## CaMnS<sub>3</sub> (calcium manganese sulfide) [P6<sub>3</sub>mc], at the lattice parameters of SrMnS<sub>3</sub>
r2SCAN meta-GGA results
magnetic moment: 0.60 μB/atom

## intermetallic AgCuSn [I4/mmm]
PET-OMat-S (machine-learned potential) results
atomic volume: 18.5 Å³/atom

## sodium fluoride [F-43m]
DFT-LDA results
enthalpy of formation: -2.73 eV atom⁻¹
experiment: NaF (Fm-3m): formation enthalpy -571 kJ/mol (298 K)

## intermetallic Fe<sub>2</sub>Co<sub>2</sub>PtNi<sub>3</sub> [P4mm]
MACE-MPA-0 (machine-learned potential) results
polycrystalline shear modulus in the Voigt-Reuss-Hill approximation: 91.01 GPa
E<sub>VRH</sub>: 236.4 GPa
elastic constant C<sub>11</sub>: 278.8 GPa
elastic constant C<sub>12</sub>: 156.8 GPa
elastic constant C<sub>13</sub>: 159.3 GPa
elastic constant C<sub>33</sub>: 256.7 GPa

## Tl<sub>3</sub>Cu<sub>5</sub>O<sub>4</sub> (thallium copper oxide) [C2]
LAK results
computed band-gap energy: 1.08 eV

## ordered Hf<sub>0.5</sub>Zr<sub>0.5</sub>N [P-6m2]
DFT (PBEsol) results
density of states within about 0.2 eV of the Fermi energy: 0.260 states/eV per atom
average v<sub>F</sub>: 4.789 10⁵ m/s

## MoSSe [P-3m1]
HSE06@PBE results
computed minimum direct energy gap: 2.126 eV

## ScZnAlC2 [P-4m2], at 12 GPa
DFT (PBEsol) results
(V − V<sub>0</sub>)/V<sub>0</sub>: -7.807 %

## Pt<sub>2</sub>MgCoO<sub>4</sub> (platinum magnesium cobalt oxide) [P2/m]
DFT-LDA results
computed band-gap energy: 0.00 eV

## Al<sub>2</sub>AsGaP<sub>2</sub> [P3m1]
MACE-MPA-0 (machine-learned potential) results
atomic volume: 21.6 Å³/atom

## CoWP (cobalt tungsten phosphide) [Pnma]
r2SCAN+rVV10 results
remark: doubtful: the average over energy may be far from the value at the Fermi level itself, and can even change the other way
density of states within about 0.4 eV of the Fermi energy: 0.582 states/eV per atom

## GaAl4P5 [I-4m2], -1% biaxial strain in the (001) plane
AM05 results
elastic strain energy: 1.699 meV per atom
direction-averaged in-plane stress σ<sub>ip</sub> (positive for tension): -1.335 GPa

## Ta3Mo2 [Fmmm]
DFT (PBEsol) results
enthalpy of formation: -0.06 eV atom⁻¹

## ordered Mn<sub>2</sub>In<sub>0.5</sub>Al<sub>0.5</sub>B<sub>2</sub> [Cmmm], spin polarisation off
AM05 results
computed band-gap energy: 0.00 eV

## GeSb2Te4, sheet, +1% biaxial strain in its plane
rSCAN results
remark: doubtful
E<sub>vac</sub> − E<sub>VBM</sub>: 4.79 eV

## BiSbTe3, sheet
DFT-LDA results
remark: without LO-TO splitting
highest-frequency Γ mode without LO–TO splitting: 173 1/cm

## indium monotelluride [I4/mcm], +1% isotropic strain within the (001) plane
DFT (PBEsol) results
(001) out-of-plane strain: -0.527 %

## CrPt2CoO4 [C2/m], +0.75% biaxial strain in the (001) plane
DFT (PBEsol) results
atomic volume: 10.5 Å³/atom

## Zr<sub>2</sub>Ti<sub>2</sub>NbN<sub>5</sub> (zirconium titanium niobium nitride) [Immm], -1.5% isotropic strain within the (100) plane
r2SCAN meta-GGA results
density of states within about 0.2 eV of the Fermi energy: 0.406 states/eV per atom
elastic strain energy: 8.601 meV per atom
direction-averaged in-plane stress σ<sub>ip</sub> (positive for tension): -8.312 GPa

## In3AlP4 [R3m]
DFT (PBEsol) results
harmonic average of the effective mass of holes over crystal directions: 0.186 m_0

## ordered HfS<sub>0.5</sub>Se<sub>1.5</sub> [P3m1], under biaxial strain of -1.5% in the (0001) plane, other dimensions fixed
PBE+D3(BJ) results
mean nearest-neighbour distance: 2.614 angstrom
shortest center-to-vertex distance in the Hf coordination polyhedron: 2.533 angstrom
maximum first-shell bond length around hafnium: 2.666 angstrom

## zincblende vanadium nitride
WC results
atomic volume: 10.6 Å³/atom
experiment: VN (Fm-3m): volume 8.77 Å³/atom (diffraction)

## HfWO<sub>5</sub> (hafnium tungsten oxide) [Pmn2<sub>1</sub>]
PET-MAD-S 1.6 (machine-learned potential) results
atomic volume: 14.2 Å³/atom

## intermetallic Co<sub>3</sub>Cu<sub>4</sub>Al [P3m1]
revPBE results
density of states within about 0.2 eV of the Fermi energy: 0.590 states/eV per atom
spin polarization P close to the Fermi level: -44.06 %
largest local spin magnetic moment μ<sub>spin</sub>: 1.617 μ_B

## Ta<sub>5</sub>MoC<sub>6</sub> (tantalum molybdenum carbide) [C2/m], under 5 GPa
DFT (PBEsol) results
a-axis lattice constant: 16.18 angstrom
cell length b: 3.117 angstrom
c-axis length: 5.394 angstrom
ρ: 13.89 g/cm3
mean nearest-neighbour distance: 2.196 angstrom
shortest center-to-vertex distance in the Mo coordination polyhedron: 2.199 angstrom

## NiSi [Pmmn]
DFT (PBEsol) results
density of states within about 0.2 eV of the Fermi energy: 0.272 states/eV per atom
average v<sub>F</sub>: 5.797 10⁵ m/s

## Mn<sub>2</sub>OTe [Pmm2], at the lattice parameters of Mn<sub>2</sub>OSe
DFT (PBEsol) results
mean nearest-neighbour distance: 2.068 angstrom
average distance from the Te site to its 4 nearest neighbors: 2.596 angstrom

## ordered Ga<sub>0.75</sub>Al<sub>0.25</sub>As [Cm], Cm ordering, 46% unlike pairs
DFT (PBEsol) results
atomic volume: 23.0 Å³/atom

## cubic cesium lead bromide [Pm-3m], under 3 GPa
DFT-LDA results
m<sub>e</sub>*: 0.16 m_0

## 6H-ZnS [P63mc]
DFT (PBE) results
atomic volume: 20.2 Å³/atom
experiment: ZnS (4-layer polytype, P63mc): volume 19.81 Å³/atom (diffraction)

## LiAlH4 [I41/a], -1% uniaxial strain along [001]
PET-OMAD-S+D3(BJ) (machine-learned potential) results
atomic volume: 7.8 Å³/atom
experiment: unstrained LiAlH4 (P21/c): volume 11.47 Å³/atom (diffraction)

## HgZnSSe [P3m1], +1.6% biaxial strain in the (0001) plane
DFT (PBEsol) results
remark: without LO-TO splitting
highest-frequency Γ mode without LO–TO splitting: 304 1/cm